DFT results

rocksalt zinc oxide
functional: HSE06
calculated smallest direct gap: 3.92 eV
theoretical density: 6.92 g/cm^3
decomposition energy ΔEd (compound minus competing phases): 132 meV atom⁻¹
experimental value: density = 6.91 g/cm³ (rock salt); ZnO (P63mc): band gap = 3.37 eV (powder, 10 K, photoluminescence)

CuTcO4 (Fd-3m, cubic)
functional: r2SCAN+U+rVV10
calculated smallest direct gap: 2.03 eV